First-principles data

Compound	Space group	Case	Theory	Remark	Result	lab value
ordered Hf₀.₅Ti₀.₅Cl₄	P2	Nb_Ti, 1 in 4	PET-OMat-S+D3(BJ) (machine-learned potential)	-	substitution energy 1.76 eV	-
C38-type manganese aluminum germanide	-	-	r2SCAN meta-GGA	-	density of states within about 0.2 eV of the Fermi level 0.342 states/eV per atom; spin polarisation near the Fermi level 40.05 %; largest spin moment on one atom 2.389 μB	ordered moment = 1.7 μB (Cu2Sb type, for Mn, M(I) site)
ZrSiO₄ (zirconium(IV) silicate)	F4̄3m	neutral v_Si, 24-atom cell, from the pure elements	DFT (PBE)	-	defect formation energy 14.87 eV	-
ordered Ga₀.₄Al₀.₆As₀.₂Sb₀.₈	R3m	-	PBEsol+D3	doubtful: it includes the strain energy of another functional's geometry	energy of formation -0.15 eV/atom	-
TiN (titanium(III) nitride)	-	(110) facet, 4.5 Å film	WC	-	density of states within about 0.2 eV of the Fermi level 0.541 states/eV per atom	-
CdI2-type nickel(IV) oxide	-	atomically thin sheet, 2 layers	vdW-DF	-	calculated smallest direct gap 1.202 eV	-
HfZr2TiN2	Amm2	O substituting for N (next to 2 Hf, 2 Ti and 2 Zr), 1 in 8	DFT (PBEsol)	-	lattice constant a 3.196 Å; lattice constant b 7.622 Å; lattice constant c 7.209 Å; mean distance from the doped site to its 6 nearest neighbours 2.203 Å; change in volume per atom -0.048 %	-
Ni₂YSi₂	I4/mmm	-	DFT (PBEsol)	-	volume 14.6 Å³/atom	volume = 14.97 Å³/atom (diffraction)